## rock-salt RbF (Fm-3m)
r2SCAN+rVV10 results
formation energy: -2.92 eV/atom
observed: formation enthalpy = -558 kJ/mol, or -2.89 eV/atom (298 K, thermochemical tables)

## HgTe (F-43m)
HSE06+D3 results
elastic constant C33: 58.9 GPa
elastic constant C44: 22.1 GPa
elastic constant C66: 22.1 GPa
observed: C44 = 20.4 GPa (single crystal, 290 K)

## half-Heusler NiTiSb
revPBE results
volume: 17.9 Å³/atom
observed: volume = 16.92 Å³/atom (diffraction)

## orthorhombic silver(I) sulfate
LAK results
lattice constant a: 5.821 Å
lattice constant b: 10.613 Å
lattice constant c: 12.780 Å
observed: a = 5.82 Å (oF56, on the paper's own axes)

## BaV₆O₁₁ (barium vanadium oxide) (No. 194)
PBE+U results
spin moment of V: 1.52 μB

## rock-salt AgCl (Fm-3m)
B3LYP results
isotropic shear modulus: 7.63 GPa
isotropic Young's modulus: 21.4 GPa
isotropic Poisson's ratio: 0.404
elastic constant C11: 45.1 GPa
elastic constant C12: 33.4 GPa
elastic constant C13: 33.4 GPa
observed: shear modulus = 7.94 GPa (rock salt, 295 K, Hill average of single-crystal elastic constants, ultrasonic pulse), Young's modulus = 20 GPa, Poisson's ratio = 0.41 (cerargyrite), C11 = 60 GPa (single crystal, 298 K), C12 = 36.1 GPa (cubic, single crystal, 298 K)

## NaB3O5 (P21/c)
r2SCANh results
theoretical band gap: 6.87 eV

## nickel chromite (No. 227)
optB86b-vdW results
formation energy: -1.74 eV/atom
observed: formation enthalpy = -1375.7 kJ/mol, or -2.0369 eV/atom (cubic, 298 K)

## indium(III) chloride (No. 12)
BEEF-vdW results
volume: 29.3 Å³/atom

## LaV2Al20 (Fd-3m)
rVV10 results
lattice constant a: 14.591 Å
observed: a = 14.622 Å (diffraction)

## monoclinic germanium phosphide (No. 12)
PET-MAD (a learned potential that was trained on r2SCAN), at its own relaxed structure and not DFT's results
volume: 22.3 Å³/atom
observed: volume = 20.75 Å³/atom (90 K, diffraction)

## rock-salt barium monoxide (No. 225)
DFT (PBEsol) results
lattice constant a: 5.492 Å
observed: a = 5.52 Å (sodium chloride structure, 298 K)